intermetallic HfFeIrIn (#216)
functional: MACE-MPA-0 (machine-learned potential)
volume: 17 Å^3/atom

Cu2SnSSe2 (#36)
functional: DFT (PBEsol)
volume: 22 Å^3/atom

Zr2Si (I4/mcm)
functional: r2SCAN meta-GGA
volume: 19 Å^3/atom
measured: volume 19.29 Å³/atom (diffraction)

AlBAs2 (#160), -2% biaxial strain in the (0001) plane
functional: TPSS
volume: 18 Å^3/atom

ordered Mo0.5W0.5C (#194)
functional: DFT (PBEsol)
volume: 10 Å^3/atom

AuAlSSe (#6)
functional: rVV10
volume: 24 Å^3/atom

Ta3Nb5 (P4/mmm)
functional: r²SCAN+D3(BJ)+SOC
volume: 18 Å^3/atom

intermetallic YAu2Zn3 (#191)
functional: r²SCAN+rVV10
volume: 18 Å^3/atom

intermetallic FeMn (#221)
functional: DFT (PBEsol)
volume: 11 Å^3/atom

NaIn3Sb2Te2 (P-4m2)
functional: r2SCAN meta-GGA
volume: 37 Å^3/atom

intermetallic Mg4IrCu (#97), at 10 GPa
functional: vdW-DF-cx
volume: 16 Å^3/atom

Ta2AlC MAX phase (P63/mmc)
functional: r²SCAN+SOC
volume: 14 Å^3/atom

intermetallic LaZn3 (#194)
functional: optB88-vdW
volume: 21 Å^3/atom

chalcopyrite ZnGeSb2
functional: PET-OMAD-S (machine-learned potential)
volume: 28 Å^3/atom

TeS2 (#164), +3% biaxial strain in the (0001) plane
functional: r²SCAN+D3(BJ)
volume: 25 Å^3/atom

BSe (#166)
functional: DFT-LDA
volume: 16 Å^3/atom

NiPdIn4 (P4/mmm)
functional: DFT (PBEsol)
volume: 20 Å^3/atom

intermetallic V7Cr (#139), +1.5% biaxial strain in the (001) plane
functional: r2SCAN meta-GGA
volume: 13 Å^3/atom

cesium thallium niobium telluride (CsTl2NbTe4) (#121)
functional: mBEEF
volume: 43 Å^3/atom

KGaSnSeS3 (#1)
functional: DFT (PBEsol)
volume: 28 Å^3/atom

RbKLiRhH6 (#156)
functional: rev-vdW-DF2
volume: 14 Å^3/atom

Ga4PN3 (Cm)
functional: PET-OMAD-S (machine-learned potential)
volume: 13 Å^3/atom

CdSnTeO6 (#149)
functional: r2SCAN meta-GGA
volume: 13 Å^3/atom

Pb3ZnS2Se2 (#160)
functional: DFT (PBEsol)
volume: 24 Å^3/atom

ordered Hf0.25Zr0.25Ti0.5N (#65)
functional: TM
volume: 11 Å^3/atom

intermetallic TaAl2 (#63)
functional: DFT (PBEsol)
volume: 16 Å^3/atom

gold mercury aluminum sulfide (AuHg2AlS4) (#121)
functional: DFT (PBEsol)
volume: 23 Å^3/atom

intermetallic Zr2Sn (#194)
functional: DFT (PBEsol)
volume: 21 Å^3/atom

antiperovskite Co4N, +1.6% biaxial strain in the (001) plane
functional: r²SCAN+rVV10
volume: 10 Å^3/atom

NbAsP (#12)
functional: N12
volume: 16 Å^3/atom

intermetallic BaAg2Sn2 (#69)
functional: MACE-MPA-0 (machine-learned potential)
volume: 28 Å^3/atom
measured: BaAg2Sn2 (I4/mmm): volume 26.26 Å³/atom (diffraction)

intermetallic NbTiFe (#74)
functional: rMS-RPBEl
remark: doubtful: it relaxed to a cell whose proportions differ from the given one's by over 8%
volume: 15 Å^3/atom